Simulation summary

ordered Sn2.5Ge0.5C2 [#160] by PET-MAD-S 1.6 (machine-learned potential) (remark: doubtful: it relaxed to a cell whose proportions differ from the given one's by over 8%) => atomic volume 18.1 Å^3/atom
BaLi2 [#191] by PBE+D3 (remark: without LO-TO splitting) => highest optical phonon frequency at Γ 266 1/cm
LaLuO3 [#62] by GGA-PBEsol => a 5.981 angstrom, lattice parameter b 8.329 angstrom, cell length c 5.784 angstrom, ρ 8.342 g/cm3, mean NN distance 2.229 angstrom
AgPbAs [#131], at a pressure of 6 GPa by AM05 => electronic DOS in a window of about ±0.2 eV centered on the Fermi energy 0.258 states/eV per atom
wurtzite CuCl [P63mc] by GGA-PBE (remark: doubtful) => static dielectric constant ε0 9.0; vs lab value: CuCl (F-43m): static permittivity 7.4
beta-tin Si, +2% isotropic strain within the (001) plane by GGA-PBE => softest optical mode frequency at q = 0 (negative if unstable) 117.2 1/cm
Mn2FeCo [#99], +0.75% isotropic strain within the (110) plane by MEAM (force field) => atomic volume 11.9 Å^3/atom
NbSiC2 [#156] by LDA (remark: doubtful: it includes the strain energy of another functional's geometry) => formation energy 0.09 eV atom⁻¹
rock-salt SnTe [Fm-3m] by LDA => atomic volume 30.5 Å^3/atom; vs lab value: volume 31.45 Å³/atom (diffraction)
RuIrO4 [#65], -2.4% isotropic strain within the (010) plane by MS2 => computed energy gap 0.00 eV
TaMoS2Se2 [#156] by LDA => electronic DOS in a window of about ±0.2 eV centered on the Fermi energy 0.444 states/eV per atom
Au [#229] by GGA-PBEsol => average Fermi velocity 13.94 10⁵ m/s, C11 162.6 GPa, C12 173.1 GPa, C44 71.57 GPa